DFT-PBEsol run on cubic GaTaF3 in Pm-3m (remark: doubtful: the cell is unstable against strain in DFT) finished: second-order elastic constant C11 = 185.6 GPa, second-order elastic constant C12 = 66.71 GPa, second-order elastic constant C44 = -38.54 GPa
DFT-r2SCAN run on triclinic Pt3PdSi4 in P-1, under uniaxial strain of -1.5% in the [100] direction finished: atomic volume = 14.9 Å^3/atom
DFT (LDA) run on tetragonal CaNiN (calcium nickel nitride) in P4/mmm, under uniaxial strain of +1.6% in the [001] direction finished: average DOS within approximately ±0.2 eV of the Fermi level = 0.532 states/eV per atom, avg. Fermi velocity v_F = 4.313 10⁵ m/s
BEEF-vdW run on tetragonal Ti2SiAsTe2 in P-4m2 finished: ΔE_f = -0.59 eV atom⁻¹
GAM run on rhombohedral BiFeO3 (bismuth ferrite) in R3c (remark: not the ground state) finished: magnetization M = 1.00 Bohr magnetons per atom; vs measured: BiFeO3 (perovskite): saturation moment per atom 0.01 μB (in a saturating field, 5 K, weak ferromagnetism of canted antiferromagnet, epitaxial film, SQUID magnetometry)
DFT-HSE06 run on tetragonal La2YbO4I in P4/mmm, +2% equibiaxial strain in (001) (remark: 4f levels left out) finished: calculated band gap E_g = 3.94 eV
SCAN+rVV10 run on hexagonal AgCaAs in P-6m2 finished: atomic volume = 22.5 Å^3/atom; vs measured: AgCaAs (P-62m): volume 21.32 Å³/atom (diffraction)
GW (G₀W₀@PBE) run on Ge4SSe3 in Pm, +2% uniaxial strain along [010] finished: calculated lowest direct bandgap = 1.404 eV
MACE-MPA-0 (machine-learned potential) run on tetragonal AlAg6Zr in P4/mmm (remark: without LO-TO splitting) finished: ω_max(Γ) = 213 1/cm
DFT-PBEsol run on rhombohedral Ni3Zn2Co2 in R3m finished: atomic volume = 11.2 Å^3/atom
DFT-HSE06 run on tetragonal Al3GaPd4La2 in P-4m2, -3.6% [001] uniaxial strain, lateral dimensions fixed finished: calculated band gap E_g = 0.00 eV
vdW-DF run on tetragonal Ti7Ir in I4/mmm (remark: doubtful: it includes the strain energy of another functional's geometry) finished: E − E(Fm-3m) = -110.0 meV atom⁻¹
vdW-DF2 run on trigonal Bi4Ag2Mg2Sr3 in P-3m1 finished: atomic volume = 34.2 Å^3/atom
DFT-r2SCAN run on CuCo5 in Cmmm finished: longest center-to-vertex distance in the Co coordination polyhedron = 2.555 Å
vdW-DF-C09 run on monoclinic TaCsI6 in C2/m finished: ΔE_f = -1.36 eV atom⁻¹
r2SCAN+D3(BJ) run on rhombohedral BiCuSeTe in R-3m finished: atomic volume = 26.5 Å^3/atom
WC run on orthorhombic NiPtFe4 in Cmmm finished: average DOS within approximately ±0.2 eV of the Fermi level = 0.986 states/eV per atom, spin polarization near E_F = -6.58 %, highest spin magnetic moment among all atomic sites = 2.563 Bohr magnetons
PBEsol+D3(BJ) run on triclinic C10H8BI2N2 in P-1 finished: calculated band gap E_g = 0.00 eV
DFT-r2SCAN run on monoclinic Ga2SeSTe in Cc, shear strain of +1.5% between the [010] and [001] directions finished: E_onset (α = 10 μm⁻¹) = 2.874 eV, reflectance at 589 nm = 23.59 %, index of refraction n for 589 nm light = 2.889, extinction coefficient at 589 nm = 0.000, index of refraction n for 193 nm light = 1.989, extinction coefficient at 193 nm = 1.983
DFT-PBEsol run on rhombohedral Al4Ga2InN7 in R3m finished: m_e* = 0.26 mₑ
DFT-PBEsol run on monoclinic NbTaCN in C2 finished: ΔE_f = -0.95 eV atom⁻¹
BEEF-vdW run on tetragonal TaTiRuO6 in P4_2nm finished: average DOS within approximately ±0.4 eV of the Fermi level = 0.316 states/eV per atom, spin polarization near E_F = -69.43 %, highest spin magnetic moment among all atomic sites = 0.775 Bohr magnetons
GW (G₀W₀@HSE06) run on trigonal AgRuF6 in P-31c, at 10 GPa finished: calculated band gap E_g = 2.91 eV
HISS run on beta-GaCo, at 10 GPa finished: atomic volume = 10.7 Å^3/atom; vs measured: GaCo (Pm-3m) at ambient pressure: volume 11.92 Å³/atom (diffraction)